DFT results

At the r²SCAN+U level, monoclinic MnBO<sub>3</sub> (space group C2/c) shows a density of 4.13 g/cm³ and an energy above competing phases of -2 meV/atom.
According to r2SCAN, L10 VPt has a volume of 14.2 Å³ per atom. When it is measured, the volume is 14.08 Å³/atom (diffraction).
At the r²SCAN+rVV10 level, Cs2LiRhCl6 (space group Fm-3m) shows an energy of formation of -1.77 eV per atom.
At the r²SCAN+U level, monoclinic (H<sub>3</sub>O)V<sub>4</sub>O<sub>10</sub> (space group Pc) shows a volume of 12.7 Å³ per atom.
At the r²SCAN+rVV10 level, triclinic PaNbO<sub>4</sub>Cl<sub>2</sub> (space group P-1) (no spin) shows a volume of 19.7 Å³ per atom.
At the HSE06 level, K2SnAs2S6 (space group P-3) shows a theoretical band gap of 1.83 eV. As measured, it has an optical gap of 1.89 eV (at an unstated temperature, by diffuse reflectance, on a powder).
According to HSE06, orthorhombic potassium calcium fluoride (space group Pnma) has a theoretical least direct gap of 9.09 eV. Experiment gives KCaF3 (Pnma) a band gap of 10.86 eV.
At the r2SCAN level, Na3NbO4 (space group P2/c) shows a bulk modulus of 77 GPa.
According to r2SCAN, orthorhombic sodium perrhenate (space group Cmcm) has a density of 4.64 g/cm³, an energy above competing phases of 14 meV/atom and a cohesive energy of 5.30 eV/atom. In experiments on NaReO4 (I41/a), the density is 5.39 g/cm³ (298 K).
According to r2SCAN, monoclinic cobalt monogermanide has a shear modulus of 96 GPa and a Young's modulus of 241 GPa.
At the r2SCAN level, tetragonal Tl<sub>3</sub>Cr<sub>4</sub>F<sub>13</sub> (space group I4/mmm) shows a density of 6.39 g/cm³, an energy above competing phases of 125 meV/atom and a cohesive energy of 4.15 eV/atom.
According to r²SCAN+U, monoclinic Sm<sub>2</sub>MnVO<sub>6</sub> (space group P2<sub>1</sub>/c) has a volume of 11.9 Å³ per atom.